First-principles data

## SrAgO2 in #12
GGA-PBEsol results
unit-cell parameter a: 7.165 Å
b-axis length: 9.461 Å
lattice constant c: 3.567 Å
mass density: 6.250 g/cm^3
⟨dNN⟩: 2.160 Å
β (conventional cell): 90.63 °

## Hg7S3Te4 in #44
HISS results
theoretical bandgap energy: 0.00 eV

## Li2SrGeS4 in #121
PBEsol on HSE06 bands+SOC results
spherically averaged electron mobility μn (300 K): 67.49 cm²/(V s)
basal-plane electron mobility at room temperature: 67.18 cm²/(V s)
μe along c at room temperature: 68.12 cm²/(V s)

## SrPbF6 in #148
SevenNet-l3i5 (machine-learned potential) results
enthalpy of formation: -2.74 eV atom⁻¹

## Ni2Te in #63
MN15-L results
theoretical bandgap energy: 0.00 eV

## RbLiMg3O4 in #8
GGA-PBEsol results
remark: doubtful
reciprocal of the direction-averaged inverse hole effective mass: 1.634 m0

## Mg4AsSe2Cl in I4/mmm
PBEsol+D3 results
ω_max(Γ) of the simulation cell: 273.3 cm-1

## BaTiAs2O8 in #147
LDA results
volume per atom: 13.7 Å3/atom

## PtPd2 in #164, (0001) biaxial strain, ε∥ = +3%, ε⊥ = 0
r²SCAN results
lowest optical phonon frequency at Γ (imaginary shown as negative): 72.97 cm-1

## CuAs in P-3m1
SCAN results
remark: doubtful: it includes the strain energy of another functional's geometry
enthalpy of formation: 0.10 eV atom⁻¹

## RbCrTeS in Cm
HSE12 results
volume per atom: 26.5 Å3/atom

## Ga2AlNP2 in I-4m2
GGA-PBEsol results
elastic modulus C13: 80.07 GPa
elastic modulus C33: 155.3 GPa
elastic modulus C44: 67.94 GPa
isotropic Poisson ratio (VRH): 0.275
Vickers hardness (empirical model): 8.498 GPa
polycrystalline P-wave velocity: 6.762 km s⁻¹

## Lu2WMo in #99
GGA-PBEsol results
bulk elastic modulus: 94 GPa

## MoC in #63
HSE results
theoretical bandgap energy: 0.00 eV
expt.: MoC (NaCl type, Fm-3m): band gap 0 eV (a metal, no gap)

## Nb3In in #194
rSCAN results
theoretical bandgap energy: 0.00 eV
expt.: Nb3In (Pm-3n): band gap 0 eV (a metal, no gap)

## AgZnInTe3 in #1
r²SCAN results
unit-cell parameter a: 4.478 Å
b-axis length: 6.406 Å
lattice constant c: 7.778 Å
mass density: 5.772 g/cm^3
⟨dNN⟩: 2.688 Å
average bond length from Te to its 4 closest atoms: 2.756 Å